## rocksalt ScSb (001) surface (Fm-3m), 17.6 Å film
MACE-MPA-0 (machine-learned potential) results
surface energy: 0.53 J/m²

## MoSiC2 (R3m), B substituting for C (3-fold site), 1 in 14
PBE results
remark: doubtful: the average over energy may be far from the value at the Fermi level itself, and can even change the other way
density of states within about 0.4 eV of the Fermi level: 0.468 states/eV per atom

## L11 NiCu
PBEsol results
density of states within about 0.4 eV of the Fermi level: 1.145 states/eV per atom

## Ga3Al2As5 (Cm), (010) surface, 6.0 Å film
HSE06@PBE results
theoretical band gap: 0.85 eV
experiment: Al0.40Ga0.60As (alloy, F-43m): band gap = 1.92 eV (film, 296 K, band-edge photoluminescence peak energy, composition by AES)

## ZrSnGeSiO<sub>8</sub> (Imm2)
LDA results
electron effective mass: 0.34 electron masses

## TiTaC2 (R-3m), (10-10) surface, 3.6 Å film
PBE results
work function: 3.65 eV

## GeSiS<sub>2</sub>Se<sub>2</sub> (P1), substitutional Br on the Se site (BrSe), 1 in 12
HSE06@PBE results
theoretical gap between filled and empty levels: 0.898 eV
net spin moment of the cell: 0.999 μB
largest spin moment on one atom: 0.146 μB

## C (R-3)
non-SCC DFTB+LJ (tight binding) results
volume: 5.9 Å³ per atom
experiment: C (Fd-3m): volume = 5.67 Å³/atom (303 K, diffraction)

## γ-CuTi-type ZrAg (001) surface, 13.1 Å film
EAM (force field) results
surface energy: 2.21 J/m²

## Hf<sub>2</sub>S (P6<sub>3</sub>/mmc)
PBEsol results
volume: 18.9 Å³ per atom

## Rb<sub>3</sub>AgAu<sub>2</sub>C<sub>6</sub>N<sub>6</sub> (P-1)
PET-OMat-S (machine-learned potential) results
volume: 27.6 Å³ per atom

## Cd2As2O7, (110) film, about 11 Å thick, with Se for the outermost O
PBEsol results
theoretical smallest direct gap: 1.622 eV